Calculated properties

[DFT (LDA)] ordered Mg0.5Hg0.5F2 (space group Cmmm), biaxial ε_∥ = -0.8%, (100) plane: cell volume per atom = 13.0 Å3/atom
[DFT (PBEsol)] FeNiB (space group Ima2), biaxial ε_∥ = +3.6%, (001) plane: cell volume per atom = 9.0 Å3/atom
[DFT (PBEsol)] Sr2HfSnO6 (space group I4/m): cell volume per atom = 13.4 Å3/atom
[DFT (PBE)] FeCoAgPb (space group F-43m), external pressure of 6 GPa: cell volume per atom = 15.8 Å3/atom
[PBEsol+D3(BJ)] Zn4SSe2Te (space group P3m1): cell volume per atom = 22.1 Å3/atom
[DFT (PBE)] ordered Ga0.5Sc0.5N (space group P-4m2): cell volume per atom = 13.3 Å3/atom
[DFT (PBE)] InAlN2 (space group Cm): cell volume per atom = 13.1 Å3/atom
[DFT (PBEsol)] CuZr2 (space group C2/m), -3.6% biaxial strain in the (010) plane: cell volume per atom = 18.3 Å3/atom; vs experiment: unstrained CuZr2 (I4/mmm): volume 19.33 Å³/atom (diffraction)
[MACE-MPA-0 (machine-learned potential)] BaSrHfZrO6 (space group Pmmm): cell volume per atom = 14.8 Å3/atom
[PBE+D3(BJ)] 1T-PtSe2, biaxial ε_∥ = +2.4%, (0001) plane: cell volume per atom = 20.1 Å3/atom; vs experiment: unstrained PtSe2 (P-3m1): volume 20.18 Å³/atom (diffraction)
[DFT (PBE)] TiMo (space group Cmmm), -0.5% uniaxial strain along [010]: cell volume per atom = 15.9 Å3/atom
[PET-OMAD-S (machine-learned potential)] WMo2 (space group C2/m), biaxial ε_∥ = -2%, (001) plane: cell volume per atom = 15.2 Å3/atom
[DFT (r2SCAN)] KYS2 (space group R-3m), +0.5% uniaxial strain along [11-20]: cell volume per atom = 25.9 Å3/atom; vs experiment: unstrained KYS2 (R-3m): volume 25.54 Å³/atom (293 K, diffraction)
[DFT (r2SCAN)] Ga2Al2AsSb3 (space group R3m), -0.75% strain applied along the [0001] axis: cell volume per atom = 27.4 Å3/atom
[GFN1-xTB (tight binding)] SnGe3 (space group R3m), +2% biaxial strain in the (11-20) plane: cell volume per atom = 26.8 Å3/atom
[DFT (PBEsol)] SiC2 (space group P-3m1), biaxial ε_∥ = +0.5%, (0001) plane: cell volume per atom = 9.2 Å3/atom